DFT results

At the PBEsol+DMFT level, BaSrNb2O6 (barium strontium niobium oxide) (Fm-3m) (under an applied pressure of 7.5 GPa) shows a largest lasting moment of a d shell in the paramagnet of 0.167 μB, a largest instantaneous moment of a d shell of 1.486 μB and a mass enhancement of the quasiparticles of 1.203.
At the GGA-PBEsol level, YSF (Pnma) shows a density of 3.874 g/cm³, a mean distance to the nearest neighbour of 2.408 Å, a lattice constant a of 11.44 Å, a lattice constant b of 3.962 Å, a lattice constant c of 5.296 Å and a mean distance from the S site to its 5 nearest neighbours of 2.793 Å. In experiments on YSF (hexagonal β, P63/mmc), the density is 3.93 g/cm³ (293 K, directly measured, not X-ray, direct density measurement).
According to GGA-PBEsol, ScAu4 (I4/m) (+2.4% uniaxial strain along [110], other dimensions held) has a lowest optical phonon at the zone centre (negative if imaginary) of 72.30 cm⁻¹.
At the HSE06 hybrid DFT level, the La-Gd-Ga-Al compound LaGdGa2Al6 (Amm2) shows a bulk modulus of 77 GPa.
At the r2SCAN meta-GGA level, the Cu-Ni-Co compound CuNi2Co3 (P4/mmm) (remark: without LO-TO splitting) shows a top optical phonon of 279 cm-1.
According to PET-OMAD-S (machine-learned potential), the Mg-Sc-Pt-Cu compound MgScPtCu (F-43m) has a shear modulus (Hill average) of 39.47 GPa, a Young's modulus (Hill average) of 105.7 GPa, an elastic constant C11 of 135.6 GPa, an elastic constant C12 of 95.59 GPa, an elastic constant C44 of 62.11 GPa and a Poisson's ratio (Hill average) of 0.338.
At the GGA-PBEsol level, NaLiCd3O4 (sodium lithium cadmium oxide) (Cm) shows a lowest optical phonon at the zone centre (negative if imaginary) of 59.28 cm⁻¹.
According to r2SCAN meta-GGA, Ba2CaS3 (P-3m1) has a density of 3.842 g/cm³, a mean distance to the nearest neighbour of 3.062 Å, a lattice constant a of 4.364 Å, a lattice constant c of 10.77 Å and a mean distance from the S site to its 6 nearest neighbours of 3.097 Å.
At the HISS level, Sn2GeSi5 (P-42m) shows a theoretical smallest direct gap of 1.109 eV, a hole mass (harmonic mean over directions) of 0.175 m_e, a shear modulus (Hill average) of 57.60 GPa, a Young's modulus (Hill average) of 140.3 GPa, an elastic constant C11 of 139.8 GPa and an elastic constant C12 of 53.53 GPa.
According to r2SCAN+SOC, Mg2TiCu (I4/mmm) has a density of states within about 0.2 eV of the Fermi level of 0.558 states/eV per atom.
According to r2SCAN meta-GGA, Li4Mg2Cd2Bi3Sb (Fmm2) has a mean electron mass of 0.04 m_e.
At the r2SCAN meta-GGA level, Cd3ZnSeTe3 (R3m) (-2.25% biaxial strain parallel to (10-10)) shows a volume of 31 Å³/atom.
According to GGA-PBEsol, ordered BaGa0.5Al3.5 (P-4m2) (remark: doubtful) has a density of states within about 0.2 eV of the Fermi level of 0.237 states/eV per atom.
At the r2SCAN meta-GGA level, CsAlS2 (cesium aluminum sulfide) (C2/c) shows a lattice constant a of 7.541 Å, a lattice constant b of 12.40 Å, a lattice constant c of 5.790 Å, a density of 2.970 g/cm³, a mean distance to the nearest neighbour of 2.614 Å and a β of the conventional cell of 112.2 °.
According to GGA-PBEsol, EuGe2-type CaSi2 (P-3m1) has a volume of 21 Å³/atom. In the lab, CaSi2 (P-3m1) shows a volume of 22.25 Å³/atom (diffraction).
At the r2SCAN meta-GGA level, the Ba-Ni compound Ba2Ni3 (P-3m1) shows a lowest optical phonon at the zone centre (negative if imaginary) of 25.14 cm⁻¹.
At the GGA-PBEsol level, the Nb-Mo-Pt-Rh compound NbMo4Pt2Rh (P-4m2) shows a bulk modulus of 266 GPa.
According to HSE06 hybrid DFT, Ti3Sn (Pm-3m) (+1.6% biaxial strain in the (001) plane, other dimensions held) (remark: without LO-TO splitting) has a top optical phonon of 255 cm-1.
At the HISS+SOC level, Ga5Al3N7Sb (P3m1) shows a theoretical band gap of 0.0 eV.
At the HSE06 hybrid DFT level, the La-Hf-Zn-In compound LaHf2Zn3In6 (C2/m) shows a volume of 22 Å³/atom.
According to HSE06 hybrid DFT, MnCoP4 (manganese cobalt phosphide) (P2/m) has a theoretical band gap of 0.0 eV.
At the HSE06 hybrid DFT level, the Ta-Pt-Al compound TaPtAl (F-43m) (-3.6% uniaxial deformation along [110]) shows a theoretical smallest direct gap of 0.667 eV.
At the GGA-PBEsol level, delafossite CuAlO2 (R-3m) (-0.8% uniaxial deformation along [11-20]) shows a static permittivity of 10. In experiments on unstrained CuAlO2 (R-3m), the static permittivity is 9.3 (single crystal, in the basal plane, infrared reflectance and fringe fit).
According to r2SCAN meta-GGA, ordered In0.5Ga0.5N (R-3m) has a theoretical smallest direct gap of 1.157 eV. In experiments on In0.5Ga0.5N (alloy, wurtzite, P63mc), the band gap is 1.75 eV (film, 295 K, optical absorption).